Calculated properties

Formula	Space group	System	Method	Remark	Volume [Å3/atom]	expt.
tetragonal SrPbTi$_2$O$_6$	I4mm	-0.75% uniaxial strain along [001]	GGA-PBEsol	-	12.0	-
rock-salt AgCl	-	-	r²SCAN	-	21.3	volume 21.33 Å³/atom (diffraction)
monoclinic SnTi$_2$O$_6$	C2	+1% biaxial strain in the (001) plane	rigid-ion Morse (force field)	doubtful: this method may have relaxed the cell to another structure than the given one	20.8	-
baddeleyite-type TiO$_2$	P2$_1$/c	-0.8% biaxial strain in the (001) plane	GGA-PBE	-	9.9	unstrained TiO2 (P21/c): volume 8.68 Å³/atom (diffraction)